{"formula": "MnFe6Ge6", "sg": "P6/mmm", "case": "+1% strain applied along the [11-20] axis", "xc": "r2SCAN", "magnetic moment per atom [μB per atom]": 1.3}
{"formula": "AmS2", "sg": "P21/m", "xc": "PBEsol", "remark": "not the ground state", "magnetic moment per atom [μB per atom]": 0.0}
{"formula": "ErAuCu4", "sg": "F-43m", "xc": "HSE06", "magnetic moment per atom [μB per atom]": 0.6}
{"formula": "Ca3FeNb2O9", "sg": "P-3m1", "xc": "optB88-vdW", "magnetic moment per atom [μB per atom]": 0.0}
{"formula": "Rb2CrCl2Br2", "sg": "I4/mmm", "case": "alternating spin-up and spin-down (101) planes", "xc": "MVS", "magnetic moment per atom [μB per atom]": 0.0}
{"formula": "Ge8H24N6NiO4", "sg": "P-1", "xc": "r2SCAN+rVV10", "magnetic moment per atom [μB per atom]": 0.0}
{"formula": "Fe2CoNi2Ir7", "sg": "Cmm2", "xc": "LDA", "magnetic moment per atom [μB per atom]": 0.4}
{"formula": "Os4FeGa5", "sg": "P4/mmm", "case": "+0.8% isotropic strain within the (110) plane", "xc": "PBEsol", "magnetic moment per atom [μB per atom]": 0.1}
{"formula": "FeIr3", "sg": "Pm-3m", "case": "+2.25% isotropic strain within the (111) plane", "xc": "PBEsol", "magnetic moment per atom [μB per atom]": 0.0}
{"formula": "BeMnTe2", "sg": "I-42d", "xc": "HSE06", "remark": "not the ground state", "magnetic moment per atom [μB per atom]": 1.2}
{"formula": "MoMn2Al5", "sg": "I4/mmm", "case": "-3% strain applied along the [100] axis", "xc": "PBEsol", "magnetic moment per atom [μB per atom]": 0.5}
{"formula": "MgNi8", "sg": "I4/mmm", "case": "alternating spin-up and spin-down (001) planes", "xc": "N12", "magnetic moment per atom [μB per atom]": 0.0}
{"formula": "BaMo2O4", "sg": "I41/amd", "case": "using the CaMo2O4 cell parameters", "xc": "PBEsol", "magnetic moment per atom [μB per atom]": 0.0}
{"formula": "MoTlOCl4", "sg": "C2", "case": "+2% uniaxial strain along [001]", "xc": "r2SCAN+rVV10", "magnetic moment per atom [μB per atom]": 0.1}
{"formula": "Cr2OTeI2", "sg": "Pmmn", "case": "under an applied pressure of 1 GPa", "xc": "r2SCAN", "magnetic moment per atom [μB per atom]": 1.0}
{"formula": "PtFe6Ni7", "sg": "P4/mmm", "case": "under an applied pressure of 6 GPa", "xc": "PBEsol", "magnetic moment per atom [μB per atom]": 1.4}
{"formula": "UCoAl", "sg": "P-62m", "case": "+0.75% isotropic strain within the (0001) plane", "xc": "PBEsol", "remark": "doubtful", "magnetic moment per atom [μB per atom]": 0.3}
{"formula": "Ca3FeN3", "sg": "Cmcm", "xc": "HSE06", "magnetic moment per atom [μB per atom]": 0.4}
{"formula": "Ru3Ir2Co5", "sg": "P3m1", "xc": "vdW-DF-cx", "magnetic moment per atom [μB per atom]": 0.7}
{"formula": "CuFeO2", "sg": "P63/mmc", "case": "AFM ↑↓↑↓", "xc": "MN15-L", "magnetic moment per atom [μB per atom]": 0.0, "observed": "CuFeO2 (delafossite, rhombohedral, R-3m): saturation moment per atom = 1.25 μB (powder, in a saturating field, 8 K, pulsed-field magnetization)"}
{"formula": "hexagonal Gd2O3", "sg": "P-3m1", "xc": "PBE0", "magnetic moment per atom [μB per atom]": 2.8}
{"formula": "TiFeN", "sg": "P4/nmm", "case": "magnetic ordering: 90° spiral", "xc": "rVV10", "magnetic moment per atom [μB per atom]": 0.0}
{"formula": "Co6Ga5Ge", "sg": "Cmmm", "case": "magnetic ordering: ferromagnetic", "xc": "OFR2", "magnetic moment per atom [μB per atom]": 0.2}
{"formula": "Ni8CuAg", "sg": "P4/m", "case": "using the Pt8CuAg cell parameters", "xc": "HSE06", "magnetic moment per atom [μB per atom]": 0.8}
{"formula": "FeCoNi4", "sg": "P21/m", "xc": "PBEsol", "magnetic moment per atom [μB per atom]": 1.1}
{"formula": "LaMn2Si2N", "sg": "Cmmm", "case": "+0.5% strain applied along the [100] axis", "xc": "PBEsol", "magnetic moment per atom [μB per atom]": 0.0}
{"formula": "Mn5Ge", "sg": "R32", "xc": "WC", "remark": "not the ground state", "magnetic moment per atom [μB per atom]": 0.3}
{"formula": "AgNiRhCl6", "sg": "P-31m", "case": "on the lattice of KNiRhCl6", "xc": "rev-vdW-DF2", "magnetic moment per atom [μB per atom]": 0.2}
{"formula": "CsRbRhCl4Br2", "sg": "I-4m2", "xc": "MS-PBEl", "magnetic moment per atom [μB per atom]": 0.1}
{"formula": "BaLaFe2O6", "sg": "P4/mmm", "xc": "MS2", "remark": "doubtful: the run may have ended in a false, metastable or unconverged electronic or spin state", "magnetic moment per atom [μB per atom]": 0.3}
{"formula": "CuAl2-type FeSn2", "case": "+1.5% shear, axes [100] and [001]", "xc": "PBEsol", "magnetic moment per atom [μB per atom]": 0.5}
{"formula": "FeCo2Ni", "sg": "P4/mmm", "xc": "PBEsol", "magnetic moment per atom [μB per atom]": 1.6}